Ba2FeNbO6 (P4/mmm) | DFT-HSE06 | maximum site-projected spin moment: 4.221 μB
KScHf2O6 (Amm2), at a pressure of 10 GPa | DFT-PBE | calculated band gap: 3.55 eV
NiGeS2 (P-3m1) | DFT-PBEsol | volume per atom: 15.3 Å³ per atom
sulvanite-type Cu3NbSe4 | DFT-r2SCAN | total (electronic + ionic) dielectric constant: 7.2
GeTi3O8 (R3m), +1.2% biaxial strain in the (0001) plane | rigid-ion Morse (force field) | strain energy: 3.213 meV atom⁻¹ | average in-plane stress (tensile positive): 1.886 GPa
Li5AgO2S (P4/mmm), uniaxially strained by +1.5% along [100] | DFT-PBEsol | volume per atom: 13.0 Å³ per atom
NbZrGe2Si8 (Amm2) | PW91 | density of states N(E) averaged over approximately E_F ± 0.4 eV: 0.334 states/eV per atom
NaCuFeF6 (P321) | PBE+U | calculated E_CBM − E_VBM over the mesh k-points only (may exceed the true E_g, taken as 0 if below 0.1 eV): 0.18 eV
ordered Sc0.5Al0.5N (P3m1) | DFT-PBEsol (remark: doubtful) | electron effective mass: 0.80 mₑ
ordered InTe0.5Se0.5 (R3m) | vdW-DF-C09 | lowest zone-center optical phonon frequency (negative if imaginary): 33.24 cm-1
Co3ZnF8 (P2/m) | PET-OMat-S (machine-learned potential) | bulk modulus K: 97 GPa
BaSrZrPbO6 (F-43m) | LAK | heat of formation: -2.80 eV per atom
SbVS4, 2D sheet, constrained to the SbVSe4 lattice | DFT-PBE | average nearest-neighbor distance: 2.452 angstrom | thickness between the outermost atoms: 2.725 angstrom | average distance from the S site to its 3 nearest neighbors: 2.546 angstrom
SnZnTe2 (R3m) | rev-vdW-DF2 | crystallographic density D_x: 5.500 g/cm^3 | average nearest-neighbor distance: 2.717 angstrom | cell parameter a: 4.283 angstrom | unit cell dimension c: 25.04 angstrom | average distance from the Te site to its 3 nearest neighbors: 2.766 angstrom
PtAs2 (Pa-3) | DFT-PBEsol | volume per atom: 17.9 Å³ per atom [experiment: volume = 17.70 Å³/atom (diffraction)]
wurtzite CdTe (P63mc) | revPBE | lowest zone-center optical phonon frequency (negative if imaginary): 29.13 cm-1
ordered Ge1.5Si1.5N4 (Cc) | PBE+D3(BJ) (remark: doubtful) | harmonic average of the effective mass of holes over crystal directions: 1.322 mₑ
Ag2GeO3 (Cmc21), constrained to the Na2GeO3 lattice | DFT-PBEsol | average nearest-neighbor distance: 1.894 angstrom | average distance from the Ag site to its 5 nearest neighbors: 2.449 angstrom
Co2Ni (Cm), uniaxially strained by +1% along [001] | DFT-r2SCAN | cell parameter a: 9.084 angstrom | b: 2.451 angstrom | unit cell dimension c: 5.945 angstrom | crystallographic density D_x: 9.176 g/cm^3 | average nearest-neighbor distance: 2.445 angstrom | smallest first-neighbour distance of cobalt: 2.439 angstrom
FeCoPt2 (I-4m2) | DFT-r2SCAN (remark: doubtful: it includes the strain energy of another functional's geometry) | heat of formation: -0.21 eV per atom
ordered Ba0.5Sr0.5O (P4/mmm) | MACE-MPA-0 (machine-learned potential) | lowest zone-center optical phonon frequency (negative if imaginary): 38.68 cm-1
ScPO4 (I-4), biaxially strained by +2.4% in the (001) plane | DFT-r2SCAN | electron effective mass: 1.01 mₑ
Y3Mn13B2 (C222) | DFT-PBE | magnetic moment: 0.19 μB/atom
NbMoCu6 (P-6m2), at a pressure of 4 GPa | DFT-r2SCAN | volume change: -2.079 %
ordered AlP0.5As0.5 (R3m), biaxially strained by -1.2% in the (0001) plane | DFT-r2SCAN | calculated direct band gap: 2.590 eV
layered Li2MnO3 (C2/m), +0.8% uniaxial strain along [010] | PBE+U | magnetic moment: 0.00 μB/atom
TiCrN2 (P-6m2), at a pressure of 4 GPa | DFT-PBEsol | volume per atom: 8.5 Å³ per atom
Dy4FeCd (F-43m) | DFT-PBE | heat of formation: -0.14 eV per atom
Ba2AlNbO6 (P4/mmm), on the lattice of Pb2AlNbO6 | MACE-MPA-0 (machine-learned potential) | bulk modulus K: 180 GPa
Y6ScInN8 (C2/m) | DFT-PBE | electron effective mass: 0.27 mₑ
cinnabar HgTe (P3121), at 4 GPa | PW91 | volume per atom: 26.8 Å³ per atom [experiment: HgTe (F-43m) at ambient pressure: volume = 34.01 Å³/atom (diffraction)]
Zr2CrFe3 (Amm2) | DFT-PBE | magnetic moment: 0.68 μB/atom